{"formula": "AlGa2As2Sb", "sg": "P3m1", "xc": "DFT-HSE06", "calculated band gap [eV]": 0.51}
{"formula": "cubic IrAl₃", "sg": "Pm-3n", "xc": "TM", "calculated band gap [eV]": 0.00}
{"formula": "zinc blende SrO", "experiment": "SrO (Fm-3m): band gap 5.7 eV", "xc": "DFT-HSE06", "calculated band gap [eV]": 3.87}
{"formula": "LaAuSi", "sg": "I-4m2", "xc": "DFT-PBEsol", "calculated band gap [eV]": 0.00}
{"formula": "CaZnOTe", "sg": "P63mc", "xc": "evGW0@r2SCAN", "calculated band gap [eV]": 2.97}
{"formula": "In2Al5As4P3", "sg": "R3m", "case": "+1% biaxial strain in the (0001) plane, other dimensions held", "xc": "DFT-HSE06", "calculated band gap [eV]": 1.68}
{"formula": "tetragonal Hg₃Cu", "sg": "I4/mmm", "xc": "DFT-HSE06", "calculated band gap [eV]": 0.00}
{"formula": "tetragonal SrBrCl", "sg": "P4/mmm", "case": "m/n superlattice, m = 2, n = 2", "xc": "DD-r2SCANH", "calculated band gap [eV]": 6.71}